Calculated properties

When Mn5V4O12 (space group No. 15) is calculated with r2SCAN+U, the calculated density is 4.70 g/cm³ and the formation energy with respect to competing phases is 13 meV/atom.
When a (121)-oriented Ta4W surface (space group No. 87) is calculated with DFT (r2SCAN), the surface formation energy is 2.77 J/m².
We ran DFT (PBEsol) on ScZr2Bi (space group No. 63) and found that its magnetic moment is 0.00 Bohr magnetons per atom.
We ran DFT (r2SCAN) on In18TiMo2O36 (space group No. 1) (remark: the magnetic order is undecided) and found that its magnetic moment is 0.04 Bohr magnetons per atom.
We ran rev-vdW-DF2 on Ga7AsSe20 (space group No. 8) and found that its magnetic moment is 0.00 Bohr magnetons per atom.
We ran DFT (r2SCAN) on ErAsO4 (space group I41/amd) (remark: 4f moments left out) and found that its magnetic moment is 0.00 Bohr magnetons per atom.
When Mo2C (Pbcn) is measured, the bulk modulus is 307 GPa (by high-pressure x-ray diffraction). When orthorhombic dimolybdenum carbide is calculated with DFT (r2SCAN), the bulk modulus K is 308 GPa.
We ran HSE06 with spin-orbit coupling where it matters, at 300 K on GaAl2As3 (space group Cc) and found that its HSE06 hole DOS mass is 0.68 m_0.
When K2(NO2)(NO3) (space group No. 1) is calculated with r2SCAN+rVV10, the modulus of elasticity in shear is 7 GPa and the E is 18 GPa.
Experiment gives MnSnO3 (R-3) a volume of 12.02 Å³/atom (diffraction). We ran r2SCAN+U+rVV10 on MnSnO3 (space group R3c) and found that its atomic volume is 11.7 Å³/atom.
We ran DFT (r2SCAN) on Ti3VMo (space group C2/m) and found that its bulk modulus K is 133 GPa.
We ran an optimally tuned hybrid (PBE-based) on boron monoselenide (BSe) (space group No. 166) and found that its tuned fraction of short-range exact exchange is 30.6 % and its position variance ⟨r²⟩ − ⟨r⟩² of the tuning Wannier function is 2.21 Å².